compound & symmetry & system & expt. & method & remark & result \\
\hline
LiLaNH & P3m1 & - & - & r²SCAN & - & computed band-gap energy 2.33 eV \\
Ni3Cu2Be4Zn2 & I4/mmm & - & - & r²SCAN & the magnetic order is undecided & largest local moment 0.07 Bohr magnetons; saturation magnetic polarisation J_s 0.02 T; magnitude of the spin polarization at the Fermi level 1 %; E(lowest non-FM order) − E(FM) 0.0 meV per magnetic atom \\
SrNiGe & Pnma & - & - & r²SCAN & - & magnetic moment 0.00 Bohr magnetons per atom \\
ScGaCO & R3m & - & - & HSE06+D3 & - & heat of formation -1.38 eV per atom \\
otavite (cadmium carbonate) & - & - & density = 5.03 g/cm³ (otavite) & r²SCAN & - & ρ_calc 4.98 g/cm3; signed distance to the hull of all other phases (positive above) -183 meV atom⁻¹; E_coh 4.92 eV per atom \\
Ba2CdAs2 & Ibam & - & Ba2CdAs2 (Cmc21): volume = 32.18 Å³/atom (150 K, diffraction) & r²SCAN & - & volume per atom 32.9 Å^3/atom \\
pyrite-type nickel diselenide & Pa-3 & (100) facet & - & r²SCAN+rVV10 & - & surface formation energy 0.64 J/m^2 \\
Li2PtO3 (lithium platinate) & C2/m & (131) facet & - & r²SCAN & - & valence band maximum below the vacuum level 4.97 eV \\
tetragonal Na3PS4 & P-421c & - & volume = 21.44 Å³/atom (300 K, diffraction) & r²SCAN & - & volume per atom 21.3 Å^3/atom \\
Si: the Si(001) surface with 1 Cl and 2 H added, structure 25c8e9 & - & - & - & our DFT code (PBEsol) & - & energy referenced to the starting point -5.68 eV \\
KMg2InCl6 & P4/mmm & - & - & r²SCAN+rVV10 & - & magnetic moment 0.00 Bohr magnetons per atom \\
K5InO4 & Pmmn & - & - & r²SCAN & - & ρ_calc 2.95 g/cm3; E_coh 3.26 eV per atom \\
Sn impurity in Ag at 620 °C and −1.5 GPa & - & - & - & VASP (PBE) & positive pressure is hydrostatic tension & binding energy between a solute atom and a vacancy 0.265 eV; impurity–vacancy exchange barrier 0.463 eV; attempt rate 1.90 THz; solute diffusion coefficient as log₁₀ D (D in cm²/s) -9.828 \\
Pb3ZnSnGe4O14 & C2 & - & - & GGA-PBEsol & - & ρ_calc 6.80 g/cm3 \\
ThTeI2 & C2/m & - & - & HSE & - & computed direct band gap 1.83 eV \\
scheelite-type CsTcO4 & I41/a & - & - & r²SCAN & - & magnetic moment 0.00 Bohr magnetons per atom \\